Calculated properties

C$_{6}$H$_{7}$FO$_{3}$ [P1], under an applied pressure of 1 GPa; HSE06+D3 (remark: doubtful); harmonic mean of the directional hole effective masses 6.899 m₀
LiNbCoAl [P4/nmm]; r2SCAN meta-GGA; cell volume per atom 13.5 Å^3/atom
Pt$_{2}$NiCu$_{5}$ [C2/m]; EAM (force field); cell volume per atom 12.0 Å^3/atom
PbGa$_{2}$ [I4/mmm]; DFT (PBEsol); lowest ω$_{opt}$(Γ) (< 0 if imaginary) 55.15 cm⁻¹
Y$_{4}$Co$_{2}$Sn$_{5}$ [C2/m]; HSE06 hybrid DFT; N(E) within ~0.4 eV of E$_{F}$ 0.437 states/eV per atom
Au$_{6}$BBi$_{2}$ [Fm$\bar{3}$m]; DFT (PBEsol); polycrystalline longitudinal sound velocity 2.986 km s⁻¹; transverse elastic wave velocity in the polycrystal 0.749 km s⁻¹; elastic Debye temperature θ$_{D}$ 96.02 K
V$_{2}$Mn$_{3}$Al [Cmmm]; rVV10 (remark: doubtful: it includes the strain energy of another functional's geometry); formation enthalpy -0.23 eV atom⁻¹
Mn$_{4}$GeC$_{2}$As [P$\bar{6}$m2]; DFT-LDA; N(E) within ~0.2 eV of E$_{F}$ 0.791 states/eV per atom; spin polarization near E$_{F}$ -5.83 %; maximum site-projected spin moment 1.412 Bohr magnetons; magnetocrystalline anisotropy per atom (positive favours an easy axis over an easy plane) -0.015 meV/atom; K$_{MCA}$ (> 0 for an easy axis) -0.235 MJ/m³; μ$_{orb}$ of the most magnetic element 0.001 Bohr magnetons
ZrScZn$_{4}$ [P6$_{3}$mc]; r2SCAN meta-GGA; N(E) within ~0.4 eV of E$_{F}$ 0.875 states/eV per atom; arithmetic mean of the Voigt and Reuss shear moduli 60.91 GPa; isotropic Young's modulus in the Voigt–Reuss–Hill (VRH) scheme 152.5 GPa; c$_{11}$ 185.4 GPa; c$_{12}$ 69.28 GPa; c$_{13}$ 56.94 GPa
Hf$_{2}$Pt$_{2}$Co$_{2}$ZnGa [P$\bar{4}$m2], under uniaxial strain of +1.5% in the [110] direction; DFT (PBEsol); cell volume per atom 14.7 Å^3/atom
Cd$_{4}$MnSe$_{4}$Te [I$\bar{4}$]; HSE06 hybrid DFT; arithmetic mean of the Voigt and Reuss shear moduli 15.90 GPa; isotropic Young's modulus in the Voigt–Reuss–Hill (VRH) scheme 42.94 GPa; c$_{11}$ 65.38 GPa; c$_{12}$ 36.87 GPa; c$_{13}$ 41.58 GPa; c$_{33}$ 60.30 GPa
TiRhPdGa [F$\bar{4}$3m]; PET-OMat-S (machine-learned potential); cell volume per atom 14.9 Å^3/atom
As2O3 [R3m], -3% uniaxial strain along [1-100]; DFT-LDA (remark: doubtful: it relaxed to a cell whose proportions differ from the given one's by over 8%); harmonic mean of the directional hole effective masses 0.657 m₀; strain energy 5.958 meV/atom; σ$_{uniaxial}$ (tensile > 0) -3.863 GPa
Cs$_{2}$PbF$_{2}$Br$_{4}$ [C2/m]; HSE06 hybrid DFT; formation enthalpy -1.66 eV atom⁻¹
VO$_{2}$ [Fm$\bar{3}$m], in the unit cell of WO$_{2}$; WC; calculated band gap 0.00 eV; vs experimental value: unstrained VO2 (P21/c): band gap 0.6 eV (298 K)
Cs$_{3}$TeO$_{3}$F$_{3}$ [R3]; DFT (PBEsol) (remark: doubtful); harmonic mean of the directional hole effective masses 9.188 m₀
ordered In0.5Ga0.5Al2BiSb2 [Cm]; EV93; calculated minimum direct band gap 0.324 eV
Cd$_{3}$MgS$_{2}$Te$_{2}$ [Pmm2], (100) plane strained biaxially by -0.8%; BLYP+D3; harmonic mean of the directional hole effective masses 0.282 m₀; strain energy 0.745 meV/atom; average of the two in-plane principal stresses (tension taken as positive) -0.498 GPa
Li [I4/mmm]; DFT (PBEsol); cell volume per atom 20.2 Å^3/atom; vs experimental value: Li (Im-3m): volume 21.61 Å³/atom (293 K, diffraction)
BaGa$_{2}$Se$_{2}$Te$_{2}$ [Cccm]; SCAN+rVV10; cell volume per atom 32.2 Å^3/atom
ScNbF8 [Amm2]; evGW0@r2SCAN; calculated band gap 8.82 eV
Ba2AlSnAs [P21/m], on the lattice of Ba2GaSnAs; DFT (PBEsol); calculated band gap 0.00 eV
In5PAs4 [I4/mmm]; LAK; N(E) within ~0.2 eV of E$_{F}$ 0.481 states/eV per atom
BaBF$_{5}$ [Pmn2$_{1}$], +1.5% (001) biaxial strain, out-of-plane dimension fixed; HSE06 hybrid DFT; calculated band gap 9.66 eV
AlGa4NP4 [R3m], -4.5% biaxial strain in the (0001) plane, other dimensions held; HISS; calculated minimum direct band gap 1.264 eV
Mo$_{2}$SSe$_{2}$Te [P3m1]; HSE03; calculated band gap 0.74 eV
Mo$_{4}$Mn$_{5}$CrCo$_{2}$ [C2/m]; DFT (PBEsol) (remark: without LO-TO splitting); ω$_{max}$(Γ) 349 cm⁻¹
MoIrCo$_{3}$Ni$_{3}$ [P$\bar{4}$m2]; MACE-MPA-0 (machine-learned potential); arithmetic mean of the Voigt and Reuss shear moduli 110.4 GPa; isotropic Young's modulus in the Voigt–Reuss–Hill (VRH) scheme 283.3 GPa; c$_{11}$ 318.6 GPa; c$_{12}$ 165.9 GPa; c$_{13}$ 166.4 GPa; c$_{33}$ 321.9 GPa
Ru$_{2}$CuAl$_{6}$ [C2/m], under uniaxial strain of +2.4% in the [100] direction; vdW-DF-cx; calculated band gap 0.00 eV
ZrTe$_{3}$Se [Ama2]; r2SCAN meta-GGA; elastic Debye temperature θ$_{D}$ 210.4 K
NbW6Al [P4/mmm]; HSE06 hybrid DFT; calculated band gap 0.00 eV
CoSnAl$_{2}$ [Cmcm]; r2SCAN-L; N(E) within ~0.2 eV of E$_{F}$ 0.419 states/eV per atom